DFT results

PdRh₂Zn (I-4m2)
functional: LDA
N(E) within ~0.2 eV of EF: 1.008 states/eV per atom
mean carrier speed at the Fermi energy: 2.355 10⁵ m/s

LaRhGe3 (I4mm), on the lattice of LaCoGe3
functional: PBEsol
N(E) within ~0.2 eV of EF: 0.313 states/eV per atom

LaNiAl₃ (I4mm)
functional: PET-OMat-S (machine-learned potential)
lowest ω_opt(Γ) (< 0 if imaginary): 98.64 cm^-1

AuCu₅Sn₂ (I4/mmm), on the lattice of AuCu5Ga2
functional: HSE06
computed bandgap: 0.00 eV

La₂GaAl₂Ge (P-6m2), +0.5% biaxial strain in the (0001) plane
functional: HSE06
N(E) within ~0.2 eV of EF: 0.363 states/eV per atom
ΔE vs. the undeformed cell: 0.741 meV atom⁻¹
average in-plane stress (tensile positive): 0.933 GPa

MnCo₂Sn (Fm-3m)
functional: LDA
total magnetic moment per atom: 1.25 μ_B/atom
experiment: saturation moment per atom = 1.27 μB (saturation magnetisation)

VFe3 (I4/mmm)
functional: PBEsol
remark: doubtful
formation energy per atom: -0.04 eV/atom

NaTlSe₂S (Cm)
functional: PET-OMAD-S (machine-learned potential)
remark: doubtful: it relaxed to a cell whose proportions differ from the given one's by over 8%
lowest ω_opt(Γ) (< 0 if imaginary): 45.60 cm^-1

1T-SnSe2 (P-3m1)
functional: r2SCAN+D3(BJ)
remark: doubtful: two programs disagree under rev-vdW-DF2
unit cell dimension c: 6.222 Å
experiment: a = 3.811, c = 6.137 Å (powder X-ray diffraction)

Al4NP2As (Amm2)
functional: HSE06
remark: doubtful: it includes the strain energy of another functional's geometry
formation energy per atom: -0.62 eV/atom

PdNb₂S₄Se₂ (C2/m)
functional: HSE06+D3(BJ)
formation energy per atom: -0.98 eV/atom

Rb₂CdZrO₄ (I-4)
functional: AK13
electron band mass: 1.08 m_e

RbKSe (F-43m)
functional: HSE06+BSE
lowest direct exciton binding energy: 0.623 eV
first bright exciton energy EX: 2.429 eV

Mo₃TeS₂Se₃ (Cm)
functional: LDA
atomic volume: 19.7 Å^3/atom

Mg₃GeTe₄ (I-42m)
functional: r²SCAN
ε(0): 9.9

AuIn2 (Fm-3m), +1.5% uniaxial strain along [110], other dimensions held
functional: CHGNet 0.3.0 (machine-learned potential)
remark: without LO-TO splitting
ω_max(Γ): 62 cm^-1

CaZr₂Ag₂ (I4/mmm), on the lattice of CaZr2Pt2
functional: HSE06
computed bandgap: 0.00 eV

AgGa₂SbTe₂ (I-4m2)
functional: PBEsol
atomic volume: 29.5 Å^3/atom

TaMoIr2 (Cmmm)
functional: r²SCAN
resistivity ρ at 300 K: 13.2 uOhm cm

Hf₂GaSi₃ (R-3m)
functional: MS2
remark: doubtful: it includes the strain energy of another functional's geometry
formation energy per atom: -0.06 eV/atom

Hf₂ZrS₆ (Cm), +2% uniaxial strain along [100]
functional: PBEsol
lowest ω_opt(Γ) (< 0 if imaginary): 59.29 cm^-1

Hf4Si3Ge (Pm)
functional: PBEsol
polycrystalline longitudinal sound velocity: 5.150 km s⁻¹
transverse elastic wave velocity in the polycrystal: 2.998 km s⁻¹
Debye temperature from elastic constants: 385.5 K

Ga₃B₂P₅ (Imm2)
functional: PBEsol
computed bandgap: 0.28 eV

Sc₃Ru₂Cu (P4/mmm)
functional: TPSS
remark: doubtful: it includes the strain energy of another functional's geometry
formation energy per atom: -0.48 eV/atom

SnPbAuBr₇ (P1)
functional: r²SCAN
atomic volume: 32.8 Å^3/atom

Cs2MgH4 (I4/mmm), -2.4% biaxial strain in the (100) plane
functional: PBEsol+D3
atomic volume: 17.5 Å^3/atom
experiment: unstrained Cs2MgH4 (Pnma): volume = 23.59 Å³/atom (diffraction)

TaSn₃S₄Se₄ (P3m1)
functional: rVV10
formation energy per atom: -0.29 eV/atom

WPt₂Cu (P4/mmm), -0.75% biaxial strain in the (100) plane
functional: EAM (force field)
lowest ω_opt(Γ) (< 0 if imaginary): 72.07 cm^-1

Al2BAs3 (I-4m2), on the lattice of Al2BP3
functional: PET-OMAD-S (machine-learned potential)
lowest ω_opt(Γ) (< 0 if imaginary): 53.16 cm^-1

alpha-TiCr₂, +1.12% shear strain between [001] and [110]
functional: HSE06
N(E) within ~0.2 eV of EF: 0.330 states/eV per atom
ΔE vs. the undeformed cell: 0.480 meV atom⁻¹
stress in shear: 1.087 GPa

1T-palladium disulfide (P-3m1), on the lattice of PdSe2
functional: r2SCAN+D3(BJ)
lowest ω_opt(Γ) (< 0 if imaginary): 240.4 cm^-1

SrMgPdSi₂ (I-4m2)
functional: PBEsol
lowest ω_opt(Γ) (< 0 if imaginary): 112.8 cm^-1
ρph(300 K) in the ab plane: 14.65 uOhm cm
phonon resistivity ρph parallel to c at T = 300 K: 15.14 uOhm cm
EPC constant λ: 0.261
mean free path of electrons at 300 K: 12.86 nm